At the DFT-LDA level, As2Cu2KLa (space group P-3m1, #164) shows a computed band gap Eg of 0.00 eV.
According to rev-vdW-DF2, Na2S3Zr (space group P21/m, #11) (remark: the crystal is unstable) has an energy required to release solid S of 2.22 eV/atom.
According to HSE, cubic KO3Ta has a computed smallest valence-to-conduction band separation at the same k-point of 4.24 eV, a density ρ of 7.03 g cm⁻³ and a formation energy ΔEcp relative to the most competing phases of -67 meV/atom. When it is measured, the smallest direct gap is 4.35 eV (single crystal, spectroscopic ellipsometry) and the density is 6.97 g/cm³ (perovskite).
At the r²SCAN level, Fe4MnS4Y (space group P2/m, #10) shows a magnetization M of 1.60 Bohr magnetons per atom.
According to r²SCAN, La2MnN4Si (space group P2221, #17) has a density ρ of 6.11 g cm⁻³, a formation energy ΔEcp relative to the most competing phases of 236 meV/atom and a cohesive energy of 5.50 eV/atom.
At the DD-r2SCANH with spin-orbit coupling level, Cu2HfTe4Tl2 (space group C222, #21) shows a smallest vertical gap relative to the band gap Eg, both from DD-r2SCANH of 0.29 eV.
According to r²SCAN, M-YTaO4 (space group C2/c) has a V/N of 12.3 Å³ per atom. In the lab, YTaO4 (P2/c) shows a volume of 12.25 Å³/atom (diffraction).
According to r²SCAN, Cl6Cs2CuFe (space group Imm2, #44) has a V/N of 26.6 Å³ per atom.